Simulation summary

| crystal | symmetry | case | method | remark | result | experimental value |
|---|---|---|---|---|---|---|
| manganous oxide (MnO) | #166 | - | r2SCAN meta-GGA | - | reciprocal of the direction-averaged inverse hole effective mass 0.827 m_e; largest single-site spin moment (m_max) 4.424 Bohr magnetons | ordered moment = 4.45 μB (AF rB1 (rhombohedrally distorted B1), for Mn) |
| rock salt lead monotelluride | - | - | rSCAN | doubtful: it includes the strain energy of another functional's geometry | E_f -0.48 eV per atom | formation enthalpy = -70.3 kJ/mol |
| ordered TiTa0.5Nb0.5W2 | #10 | - | DFT (PBE) | - | DOS near EF (about ±0.2 eV) 1.145 states/eV per atom | - |
| BiAgCs2IBr5 | #107 | 6 GPa | HSE06@PBE | - | computed minimum direct band gap 3.173 eV | - |
| beta-InSe | P63/mmc | - | PBE+D3(BJ) | - | c33 38.05 GPa; c44 8.73 GPa; polycrystalline Poisson's ratio ν (Hill average) 0.276 | - |
| ordered Mg0.375Zn0.625O | #6 | +2.25% shear deformation between [001] and [010] | DFT (PBE) | - | computed band gap 1.51 eV | - |
| NiCoFe2B2 | #42 | under biaxial strain of +2.25% in the (001) plane | DFT-LDA | doubtful | magnetic moment 0.67 μ_B/atom | - |
| MnLi2N2 | #164 | - | AM05 | - | largest single-site spin moment (m_max) 2.779 Bohr magnetons | - |
| CsRbTiCl6 | F-43m | - | SevenNet-0 (machine-learned potential) | - | minimum optical phonon frequency ω_min at the Γ point (imaginary modes negative) 27.44 1/cm | - |
| TaHf2TiSi4 | #47 | - | PET-OMat-S (machine-learned potential) | - | E_f -0.40 eV per atom | - |
| PdLi2O2 | #71 | under biaxial strain of +3% in the (100) plane, other dimensions fixed | DFT (PBE) | - | strain-induced change in total energy 9.935 meV per atom; average in-plane stress (tensile positive) 5.091 GPa | - |
| NiNd2O4 | #139 | 6 GPa | DFT (PBE) | not the ground state | largest single-site spin moment (m_max) 2.959 Bohr magnetons | NiNd2O4 (P42/ncm): ordered moment = 3.2 μB (for Nd, at 1.5 K, by neutron diffraction, on a polycrystal) |
| Pd2ThSi2 | #139 | - | SevenNet-l3i5 (machine-learned potential) | without LO-TO splitting | highest-frequency Γ mode without LO–TO splitting 400 1/cm | - |
| rhombohedral LaAlO3 | R-3c | +1% biaxial strain in the (11-20) plane | DFT-LDA | - | reciprocal of the direction-averaged inverse hole effective mass 1.383 m_e; strain-induced change in total energy 2.142 meV per atom; average in-plane stress (tensile positive) 3.766 GPa | - |
| Fe3Ni | Pm-3m | on the lattice of Fe3Pd | SevenNet-l3i5 (machine-learned potential) | - | bulk modulus 87 GPa | - |
| Sc2TaVO8 | I-4 | - | r²SCAN+rVV10 | - | reciprocal of the direction-averaged inverse hole effective mass 2.169 m_e | - |
| B4N3As | Pmm2 | - | PBE+D3(BJ) | - | crystallographic density Dx 3.060 g/cm^3; average distance from each atom to its closest neighbor 1.532 Å; cell parameter a 2.716 Å; unit cell dimension b 6.637 Å; cell parameter along the c axis 4.822 Å; mean bond length between the As site and its 3 nearest neighbours 1.771 Å | - |
| AlIn6P5As2 | #160 | under biaxial strain of +1.5% in the (0001) plane | DFT (PBEsol) | doubtful: the gap is so narrow that the bands may be inverted | reciprocal of the direction-averaged inverse hole effective mass 0.085 m_e | - |
| PtLiF6 | #148 | under biaxial strain of +1.5% in the (0001) plane | DFT (PBEsol) | - | DOS near EF (about ±0.2 eV) 0.969 states/eV per atom; strain-induced change in total energy -0.282 meV per atom; average in-plane stress (tensile positive) 0.387 GPa | - |
| AlB3N4 | #6 | uniaxial ε_[100] = +2%, ε⊥ = 0 | GW (G0W0 from PBEsol) | - | computed minimum direct band gap 4.854 eV | - |
| CrCoLi2O4 | #74 | - | PBE+U | - | largest single-site spin moment (m_max) 2.900 Bohr magnetons | - |
| VZr2Se6 | P-3m1 | - | r²SCAN+rVV10 | doubtful: it includes the strain energy of another functional's geometry | E_f -1.28 eV per atom | - |
| TaNb3As2P2 | Cm | -2.4% uniaxial strain along [010] | DFT (PBE) | without LO-TO splitting | highest-frequency Γ mode without LO–TO splitting 384 1/cm | - |
| AlGa2As3 | #44 | under biaxial strain of +2% in the (001) plane, other dimensions fixed | DFT-LDA | - | strain-induced change in total energy 8.947 meV per atom; average in-plane stress (tensile positive) 3.079 GPa | - |